Computed values

Compound; Symmetry; System; measured; Functional; Result
PtZn6Ge; Fm-3m; wavelength: 532, thickness: 10; -; GGA-PBEsol; "least plasma energy over polarisations 7.30 eV; reflectance at 532 nm 77 %; plasmonic quality −ε1/ε2 at 532 nm 1.29; lightness L* 90; redness a* -2; yellowness b* 4"
MgZr2CF4; P-3m1, no. 164; -; -; GGA-PBEsol; net moment 0.00 μB per atom
Zr3Nb2Ge3B; Cmc21; -; -; r²SCAN; net moment 0.00 μB per atom
Ca2FeH6; Fm-3m, no. 225; -; -; r²SCAN; "highest vibration at Γ, without the longitudinal shift 1740 cm⁻¹; lowest optical vibration 215 cm⁻¹; frequency of H in step with its own copies 1183 cm⁻¹"
Ca2LaPd; Pnma, no. 62; -; -; r²SCAN; net moment 0.12 μB per atom
K3TaTe2Se2; Fmm2, no. 42; -; -; r2SCAN+rVV10; volume 35.1 Å³ per atom
LaRu2P2; I4/mmm, no. 139; -; bulk modulus 105 GPa (ThCr2Si2-type tetragonal (uncollapsed), single crystal, high-pressure single-crystal x-ray diffraction); r²SCAN; bulk modulus 126 GPa
CaPtBi; F-43m, no. 216; -; -; r²SCAN; resistivity at 300 K 35.1 μΩ cm